r2SCAN+D4 gives As1 Br2 H1 (P2_1) a calculated bandgap energy of 2.74 eV.
DD-r2SCANH with spin-orbit coupling gives Cl4 Cs1 Ga1 (I4_1/a) a calculated bandgap energy of 8.17 eV.
r2SCAN meta-GGA gives NiFe3V2O8 (C2/m) a calculated bandgap energy of 0.00 eV.
HSE06 hybrid DFT predicts that Br2 Tl1 (I4_1/a) has a calculated bandgap energy of 2.38 eV.
r2SCAN+U gives CaTiF6 (Fm-3m) a calculated bandgap energy of 5.47 eV.
GW (G0W0@r2SCAN) gives Be1 Br1 F1 (P2_1/c) (start: r²SCAN) a calculated bandgap energy of 9.00 eV.
HSE06 hybrid DFT predicts that O4 S2 Zr3 (I4/mmm) has a calculated bandgap energy of 2.48 eV.
HSE06 hybrid DFT predicts that As2 Be4 Mn2 Te3 (I-4m2) has a calculated bandgap energy of 1.07 eV.
r2SCAN+rVV10 predicts that Bi1 Cs1 Li2 (Fm-3m) has a calculated bandgap energy of 0.97 eV.
an optimally tuned hybrid with spin-orbit coupling gives Ba1 Nb1 O6 Sc1 Sr1 (I-4) a calculated bandgap energy of 4.94 eV.
Experimentally, CdAl2Se4 (I-4) has a band gap of 3.08 eV (13 K, optical energy gap). r2SCAN meta-GGA predicts that defect chalcopyrite CdAl2Se4 (I-4) has a calculated bandgap energy of 2.66 eV.
r2SCAN+rVV10 predicts that Pd3 Rb1 S2 (C2/m) has a calculated bandgap energy of 0.00 eV.
In the lab, Al1 Zr1 (Cmcm) shows a band gap of 0 eV (metallic, no gap). r2SCAN meta-GGA predicts that Al1 Zr1 (P-6m2) has a calculated bandgap energy of 0.00 eV.
HSE06 hybrid DFT gives BaHgSn (P63/mmc) a calculated bandgap energy of 0.00 eV.
DFT (PBEsol) gives O4 Re1 Ru1 (I4_1md) a calculated bandgap energy of 0.00 eV.
r2SCAN meta-GGA gives HfSeS (R3m) a calculated bandgap energy of 1.04 eV.
r2SCAN+U predicts that Co2 Cs5 O7 (Cmce) has a calculated bandgap energy of 1.01 eV.
DFT (PBE) predicts that KPd2O3 (R-3m) has a calculated bandgap energy of 0.35 eV.
HSE06 hybrid DFT gives Cs1 Cu1 F6 (R-3m) a calculated bandgap energy of 2.91 eV.
HSEsol predicts that Au3 K1 S2 (P-3m1) has a calculated bandgap energy of 2.06 eV.
HSE06 hybrid DFT gives NaLiSO4 (Cc) a calculated bandgap energy of 7.22 eV.
Measurements on S1 Ti2 (Pnnm) find a band gap of 0 eV (metallic, no gap). DFT (PBE) gives S1 Ti2 (P4/nmm) a calculated bandgap energy of 0.00 eV.
HSE06 hybrid DFT predicts that Li1 S2 Sc1 (P4/mmm) has a calculated bandgap energy of 0.93 eV.
HSE06 hybrid DFT gives Ca2Zr3O8 (R-3m) a calculated bandgap energy of 5.40 eV.
HSE06 hybrid DFT gives TiF2 (Fm-3m) a calculated bandgap energy of 3.16 eV.
HSE06 hybrid DFT predicts that B1 I1 O3 Pb2 (P321) has a calculated bandgap energy of 3.90 eV.
r2SCAN meta-GGA gives Cs1 Sn2 Te6 Tl1 (P1) a calculated bandgap energy of 1.17 eV.
HSE06 hybrid DFT gives InNbO4 (P2/c) a calculated bandgap energy of 4.81 eV.
HSE06 hybrid DFT predicts that NiCoO3 (R3) has a calculated bandgap energy of 1.25 eV.
HSE06 hybrid DFT gives Ge1 O6 Sr2 Zr1 (I4/m) a calculated bandgap energy of 6.01 eV.
DFT (PBEsol) predicts that Na2 O12 P4 Sr1 (C2) has a calculated bandgap energy of 5.32 eV.
r2SCAN meta-GGA predicts that Co14 Sn7 Te6 Zr13 (R3) has a calculated bandgap energy of 0.93 eV.